Computed values

Task: estimate the DFT-PBEsol result for Na2AgP (space group Cmcm).
Answer: hole eff. mass (directional harmonic avg.) 0.479 m_0

Q: What does DFT (r2SCAN) give for Rb4NiO4 (space group No. 12)?
A: The lattice parameter along the a axis is 9.427 Å, the cell length b is 6.435 Å, the lattice parameter c is 6.136 Å, the D_calc is 4.300 g cm⁻³, the mean distance to the closest neighbouring atom is 2.251 Å and the angle β between the conventional lattice vectors a and c is 105.4 °.

Task: estimate the PBEsol+SOC result for GdH3 (space group No. 194).
Answer: magnetic moment 1.7 Bohr magnetons per atom

Task: estimate the hybrid DFT (HSE06) result for K2NiPbO4 (space group No. 10) (spins alternating (001) planes).
Answer: theoretical band gap 2.4 eV

Task: estimate the PET-OMAD-S (machine-learned potential) result for Al3Mo5 (space group No. 44).
Answer: cell volume per atom 15 Å^3/atom

Q: What does DFT (r2SCAN) give for VZnGa (space group No. 194) (at 6 GPa) (remark: doubtful)?
A: The orbital contribution to the magnetic moment of the most magnetic element is -0.021 Bohr magnetons.

Q: What does SevenNet-l3i5 (machine-learned potential) give for V6OsCo (space group No. 200)?
A: The bulk modulus B is 247 GPa.

Q: What does rev-vdW-DF2 give for ordered Ge0.75Si0.25C (space group No. 187) (-2% uniaxial strain along [11-20])?
A: The me* is 0.37 m_0.

Q: What does PET-OMat-S (machine-learned potential) give for Li2Ba2AsBi (space group No. 187)?
A: The cell volume per atom is 31 Å^3/atom.

Task: estimate the DFT (r2SCAN) result for CaTi2O4 (space group No. 63) (+1.5% shear strain between [100] and [001]).
Answer: mean distance to the closest neighbouring atom 2.047 Å, smallest first-neighbour distance of oxygen 1.966 Å and distance from oxygen to the furthest atom in its first coordination sphere 2.396 Å

Q: What does MACE-MPA-0 (machine-learned potential) give for WCu3 (space group No. 139)?
A: The enthalpy of formation is 0.4 eV atom⁻¹.

As measured, unstrained Nb3Ir (Pm-3n) has a volume of 16.92 Å³/atom (diffraction).
Task: estimate the MACE-MPA-0 (machine-learned potential) result for A15 Nb3Ir (+2.4% biaxial strain in the (111) plane).
Answer: cell volume per atom 18 Å^3/atom